DFT results

1. C$_8$H$_8$Br$_4$ in P2$_1$/c, no. 14, +2.25% isotropic strain within the (001) plane: r²SCAN+D3(BJ) harmonic mean of the directional hole effective masses 1.641 m₀, ΔE vs. the undeformed cell 0.884 meV/atom, ⟨σ$_∥$⟩ (tension positive) 0.436 GPa
2. K$_2$GeBr$_6$ in I4/m, no. 87: DFT (r2SCAN) volume 31.2 Å^3/atom
3. FePd4Pt4 in C2/m: DFT (PBEsol) (remark: without LO-TO splitting) highest-frequency Γ mode without LO–TO splitting 213 cm⁻¹
4. Ag$_3$Sn$_4$ in R-3m, no. 166: PET-OMAD-S (machine-learned potential) heat of formation 0.06 eV atom⁻¹
5. SrPbSi in Pnma, no. 62: hybrid DFT (HSE06) computed VBM–CBM gap 0.00 eV
6. Ta$_3$VNi$_2$ in Fmm2, no. 42: PET-OMat-S (machine-learned potential) bulk modulus 201 GPa
7. Co$_5$Pd$_4$Ni in P3m1, no. 156: PET-OMat-S (machine-learned potential) elastic constant C$_{44}$ 58.63 GPa, Hill-averaged Poisson ratio 0.323, longitudinal sound speed in the polycrystalline material 5.198 km s⁻¹, polycrystalline transverse sound velocity 2.660 km s⁻¹, Debye characteristic temperature from elastic data 378.6 K
8. bcc SF$_6$ in Im-3m, no. 229, P = 2 GPa: GW (G0W0@HSE06) computed smallest valence-to-conduction band gap at the same k-point 13.34 eV
9. Cd6S2SeTe3 in Cm, +2% biaxial strain in the (001) plane: Stillinger-Weber (force field) volume 30.4 Å^3/atom
10. K$_3$Ag$_3$SbAs in R3m, no. 160, P = 3 GPa: GW (G0W0@HSE06) computed smallest valence-to-conduction band gap at the same k-point 1.698 eV, median energy of optical transitions 3.706 eV
11. LaPtGe$_2$ in Cmcm, no. 63, uniaxial [010] strain of +2.4%: DFT (r2SCAN) lattice parameter a 4.384 angstrom, lattice parameter b 17.71 angstrom, c-axis lattice parameter 4.387 angstrom, theoretical density 9.345 g/cm³, average distance from each atom to its closest neighbor 2.715 angstrom, minimum distance from Ge to its nearest neighbors 2.493 angstrom [expt.: LaPtGe2 (Cmcm): a = 4.377, b = 17.186, c = 4.394 Å (X-ray diffraction, on the paper's own axes)]
12. Ag$_3$TaS$_3$Te in R3m, no. 160: DFT (r2SCAN) (remark: without LO-TO splitting) highest-frequency Γ mode without LO–TO splitting 400 cm⁻¹
13. C5H3Br2N in Fmm2: HSE06+D3(BJ) computed smallest valence-to-conduction band gap at the same k-point 4.855 eV, harmonic mean of the directional hole effective masses 1.315 m₀
14. rhombohedral Na₂PdI₆ in R3̄: HSE06+D3(BJ) computed VBM–CBM gap 0.91 eV
15. Mg$_2$In$_3$ in R-3m, no. 166, -4.5% isotropic strain within the (11-20) plane: DFT (r2SCAN) c-axis lattice parameter 34.06 angstrom, theoretical density 5.659 g/cm³, average distance from each atom to its closest neighbor 2.938 angstrom, minimum distance from In to its nearest neighbors 2.937 angstrom, distance from indium to the furthest atom in its first coordination sphere 3.616 angstrom, (11-20) out-of-plane strain 6.442 %
16. RhAu3Cu4 in I4/mmm: DFT (r2SCAN) softest optical mode frequency at q = 0 (negative if unstable) 76.57 cm⁻¹
17. In$_2$SnS in Cm, no. 8: SevenNet-0 (machine-learned potential) energy relative to the I-42d ordering 6.254 meV/atom
18. TiPtSi in P-62m, no. 189: DFT (PBEsol) heat of formation -1.03 eV atom⁻¹
19. L12 Ni3Sn in Pm-3m, +1.2% uniaxial strain along [001]: DFT (PBEsol) mean carrier speed at the Fermi energy 1.505 10⁵ m/s, ΔE vs. the undeformed cell 0.923 meV/atom, σ (uniaxial, tension positive) 2.096 GPa
20. Mg4TaAg5 in P4/mmm: DFT (r2SCAN) (remark: doubtful: two programs disagree under PBEsol) index of refraction n for 193 nm light 0.983
21. Zr$_2$PdNi$_3$In$_2$ in P-4m2, no. 115: DFT (r2SCAN) heat of formation -0.50 eV atom⁻¹
22. ordered Mg$_{0.5}$Cd$_{0.5}$Te in P-4m2, no. 115: DFT (PBEsol) bulk modulus 39 GPa
23. V$_2$Al$_5$Fe in Cmmm, no. 65: DFT (PBEsol) density of states within about 0.2 eV of the Fermi energy 0.661 states/eV per atom, spin polarization P close to the Fermi level -8.65 %, maximum local spin moment 2.515 Bohr magnetons
24. KCaNb$_2$O$_6$ in Cmmm, no. 65: DFT (r2SCAN) density of states within about 0.2 eV of the Fermi energy 0.182 states/eV per atom
25. NaBaAgSnS$_4$ in I-4, no. 82: DFT (PBEsol) Debye characteristic temperature from elastic data 210.4 K
26. TaNi2B4 in Immm: HSE03 density of states within about 0.2 eV of the Fermi energy 0.279 states/eV per atom
27. AuAgCl$_6$ in P312, no. 149: hybrid DFT (HSE06) computed VBM–CBM gap 1.23 eV
28. TbPdC$_2$ in Amm2, no. 38: DFT (PBEsol) (remark: doubtful) density of states within about 0.2 eV of the Fermi energy 1.968 states/eV per atom
29. W in Fd-3m, +2.25% biaxial strain in the (001) plane: r²SCAN+rVV10 density of states within about 0.2 eV of the Fermi energy 1.170 states/eV per atom
30. Sr$_2$Y$_4$Au$_4$ZnAgIn$_6$ in Imm2, no. 44, cell parameters taken from Ca$_2$Y$_4$Au$_4$ZnAgIn$_6$: DFT (PBEsol) density of states within about 0.4 eV of the Fermi energy 0.376 states/eV per atom
31. Sn$_3$InN in Pm-3m, no. 221: MS2 density of states within about 0.2 eV of the Fermi energy 0.499 states/eV per atom
32. Hf11Ru in Immm, -2.4% biaxial strain in the (010) plane: DFT (PBEsol) computed VBM–CBM gap 0.00 eV